Q: What does r2SCAN+rVV10 give for Zr3S in Cmcm?
A: The volume is 19.4 Å^3/atom.

Task: estimate the r2SCAN+D4 result for AlB15Se16 in Cm.
Answer: volume 16.8 Å^3/atom

Task: estimate the HSE06 hybrid DFT result for Sr3HgGa8Se16O48 in P1.
Answer: volume 13.9 Å^3/atom

Task: estimate the r2SCAN+rVV10 result for GeO in P4/nmm.
Answer: volume 13.6 Å^3/atom

Task: estimate the r2SCAN+rVV10 result for indium monosulfide in I4/mmm.
Answer: volume 22.0 Å^3/atom
When InS (Pnnm) is measured, the volume is 23.29 Å³/atom (diffraction).

Q: What does rev-vdW-DF2 give for AsSe2 in C2/m?
A: The volume is 24.7 Å^3/atom.

Task: estimate the r2SCAN+rVV10 result for Tb4Sb3Te in Pm-3m.
Answer: volume 29.4 Å^3/atom

Q: What does vdW-DF3-opt2 give for 1T-Nb2CS2 in P-3m1?
A: The volume is 15.8 Å^3/atom.
In experiments on it, the volume is 15.82 Å³/atom (diffraction).

Q: What does r2SCAN meta-GGA give for TaZr8Y7N16 in P-1?
A: The volume is 12.9 Å^3/atom.

Task: estimate the r2SCAN meta-GGA result for InHg2CuSe4 in I-42m.
Answer: volume 26.9 Å^3/atom

Q: What does r2SCAN meta-GGA give for B2 ZnTi in Pm-3m?
A: The volume is 15.2 Å^3/atom.

Task: estimate the r2SCAN meta-GGA result for Sn8Pd40Y7Lu in I4/mmm (non-spin-polarized).
Answer: volume 17.9 Å^3/atom

Task: estimate the r2SCAN meta-GGA result for Zr32C31H in Pm-3m (non-spin-polarized).
Answer: volume 13.1 Å^3/atom

Q: What does r2SCAN meta-GGA give for InSe in Pnnm?
A: The volume is 27.7 Å^3/atom.

Q: What does HSE06+D3 give for Bi2SeS2 in R-3m?
A: The volume is 25.8 Å^3/atom.

Q: What does r2SCAN meta-GGA give for LaCd3As3 in Cmcm?
A: The volume is 26.4 Å^3/atom.

Q: What does r2SCAN+rVV10 give for Zn2Cd3Se4S in Imm2?
A: The volume is 25.2 Å^3/atom.

Task: estimate the r2SCAN meta-GGA result for Pt3La2Si in Pmc21.
Answer: volume 21.3 Å^3/atom

Task: estimate the HSE06 hybrid DFT result for BaNd2S4 in Pnma.
Answer: volume 27.5 Å^3/atom

Task: estimate the r2SCAN meta-GGA result for Sn16Be15CP32 in P-4.
Answer: volume 19.7 Å^3/atom

Q: What does r2SCAN meta-GGA give for Ni3O5B in Pbam?
A: The volume is 9.0 Å^3/atom.

Task: estimate the r2SCAN meta-GGA result for CsSb2F7 in C2/c.
Answer: volume 18.3 Å^3/atom
In the lab, it shows a volume of 18.58 Å³/atom (diffraction).

Q: What does r2SCAN+rVV10 give for Ho3GaS6 in Cmc21?
A: The volume is 22.2 Å^3/atom.

Q: What does r2SCAN meta-GGA give for MgBa4Si2N6 in Fddd?
A: The volume is 17.6 Å^3/atom.

Q: What does r2SCAN meta-GGA give for Ni2Te3O8 in C2/c?
A: The volume is 14.1 Å^3/atom.

Q: What does r2SCAN+rVV10 give for Tl7Hg2 in C2/m?
A: The volume is 28.1 Å^3/atom.

Q: What does r2SCAN meta-GGA give for Pd3In in Pm-3m?
A: The volume is 16.0 Å^3/atom.

Q: What does r2SCAN+rVV10 give for W17TiSe36 in P-6m2?
A: The volume is 20.7 Å^3/atom.

Q: What does r2SCAN meta-GGA give for Zn2Au4Ag5 in P2/m?
A: The volume is 17.1 Å^3/atom.

Q: What does r2SCAN meta-GGA give for Zn3Dy5 in P4/mmm?
A: The volume is 24.8 Å^3/atom.

Task: estimate the r2SCAN+U+rVV10 result for MoTaCa2O6 in P21/c.
Answer: volume 12.2 Å^3/atom

Task: estimate the r2SCAN+rVV10 result for VSn8Pb27Te36 in Pmm2.
Answer: volume 33.4 Å^3/atom